Computed values

MgAgZn (P-6m2)
functional: LAK
volume: 18.5 Å³/atom

RuMo₃CN₃ (No. 6)
functional: DFT-r2SCAN
volume: 10.2 Å³/atom

Ca2MgS3 (P-3m1)
functional: SevenNet-0 (machine-learned potential)
volume: 21.4 Å³/atom

TaNbNi4Al6 (I4/mmm)
functional: optPBE-vdW
volume: 13.7 Å³/atom

Ag₂BaO₂ (No. 141)
functional: DFT-HSE06
volume: 18.8 Å³/atom

Ga₂Zr₃Hf (No. 42)
functional: DFT-PBEsol
volume: 19.6 Å³/atom

Pt₃Mg₃Ge (No. 166)
functional: AM05
volume: 17.2 Å³/atom

cubic double perovskite WMnSr₂O₆
functional: DFT-PBEsol
remark: doubtful
volume: 11.5 Å³/atom
experimental value: WMnSr2O6 (P21/c): volume = 12.92 Å³/atom (diffraction)

AlZnY₂ (No. 38)
functional: DFT-r2SCAN
volume: 24.2 Å³/atom

CoSn2 (I4/mcm), +2.4% uniaxial strain along [100]
functional: TM
volume: 17.8 Å³/atom
experimental value: unstrained CoSn2 (I4/mcm): volume = 18.42 Å³/atom (diffraction)

AlCuHf (No. 129)
functional: DFT-PBEsol
volume: 16.3 Å³/atom

TaWGe₂Si₂ (No. 38)
functional: r2SCAN+SOC
volume: 14.7 Å³/atom

Cu₄Zr₂Si₃Ge (No. 38)
functional: DFT-PBEsol
remark: doubtful: it relaxed to a cell whose proportions differ from the given one's by over 8%
volume: 14.3 Å³/atom

Hf₃Se₂ (No. 139)
functional: r2SCAN+D3(BJ)
volume: 21.0 Å³/atom

SnPb (No. 53)
functional: vdW-DF-cx
volume: 38.2 Å³/atom

KBiO2 (C2/c), +1% biaxial strain in the (010) plane
functional: DFT-r2SCAN
volume: 19.3 Å³/atom
experimental value: unstrained KBiO2 (C2/c): volume = 18.92 Å³/atom (diffraction)

Ti₂ZrHfSi₂ (No. 8)
functional: r2SCAN+SOC
volume: 17.3 Å³/atom

Rb₄SeTe (No. 166)
functional: PET-OMat-S (machine-learned potential)
volume: 48.8 Å³/atom

InZrCu4 (F-43m)
functional: MS-PBEl
volume: 14.5 Å³/atom

Ba₃SiSeS₃O (No. 160)
functional: DFT-PBEsol
volume: 27.8 Å³/atom

SrBa₅S₂Se₄ (No. 12)
functional: DFT-r2SCAN
volume: 34.5 Å³/atom

Na₂LiBN₂ (No. 139)
functional: PET-OMAD-S (machine-learned potential)
volume: 13.4 Å³/atom

Au₅Ti (No. 65), at 20 GPa
functional: HSEsol
volume: 15.3 Å³/atom

Ga₃LaMg₄ (No. 123)
functional: DFT (LDA)
volume: 21.3 Å³/atom